Calculated properties

HSE06 hybrid DFT run on monoclinic Li5Ni5Sn2O12 in C2, no. 5 finished: net moment = 0.0 μB per atom
r2SCANh run on rhombohedral AlGeTe in R-3m, no. 166 finished: theoretical least direct gap = 1.38 eV, theoretical band gap with spin-orbit coupling = 1.32 eV, density = 4.35 g/cm³, energy above competing phases = -38 meV/atom
r2SCAN meta-GGA run on CaWO4 in C2/c finished: energy of formation = -2.8 eV per atom [experimental value: CaWO4 (I41/a): formation enthalpy -392.5 kcal/mol, or -2.837 eV/atom (298 K)]
DFT (PBEsol) run on orthorhombic SrSnO3 in Pnma finished: bulk modulus = 152 GPa
r2SCAN meta-GGA run on tetragonal Pd2Cu2H in P4/mmm, no. 123 finished: volume = 11 Å³ per atom
r2SCAN meta-GGA run on monoclinic Cs2SiSe4 in C2/m, no. 12 finished: volume = 37 Å³ per atom [experimental value: volume 35.12 Å³/atom (298 K, diffraction)]
r2SCAN meta-GGA run on cubic Ni7GaSi16(3 3 1) surface in Fm-3m, no. 225, no spin finished: surface energy = 1.1 J/m²
r2SCAN+rVV10 run on orthorhombic Ta4MoS10 in Cmcm, no. 63 finished: volume = 19 Å³ per atom
DFT (PBEsol) run on ScSi3 in Cmcm finished: net moment = 0.0 μB per atom
DFT (PBEsol) run on trigonal Ti4VGe3 in P-31m, no. 162 finished: bulk modulus = 151 GPa
HSE06, as a correction to r2SCAN+rVV10 run on CaPbCl4 in C2/m, (100) surface finished: ionisation energy by HSE06 = 7.93 eV, electron affinity by HSE06 at the most stable face = 3.33 eV
r2SCAN meta-GGA run on cubic Pt32N in P-43m, no. 215, no spin finished: density = 20.76 g/cm³, cohesive energy = 5.60 eV/atom, states at Fermi level = 1.546 per eV per atom
r2SCAN+U run on orthorhombic MgVO3 in Cmcm, no. 63, element: O, face: (1 0 1) finished: energy of a vacancy of O in a face = 5.42 eV
r2SCAN, with faces that a learned potential relaxed and DFT didn't run on rhombohedral Ho3ScO6 in R-3, no. 148 finished: formation energy of a 5 nm particle, from slabs that a learned potential relaxed and DFT didn't = -3.765 eV per atom
r2SCAN meta-GGA run on Ni7PtSi8 in P-1, (001) surface, no spin finished: surface energy = 1.9 J/m²
DFT (PBEsol) run on tetragonal RbPt5Ge2(0 0 1) surface in P4/mmm, no. 123 finished: surface energy = 0.3 J/m²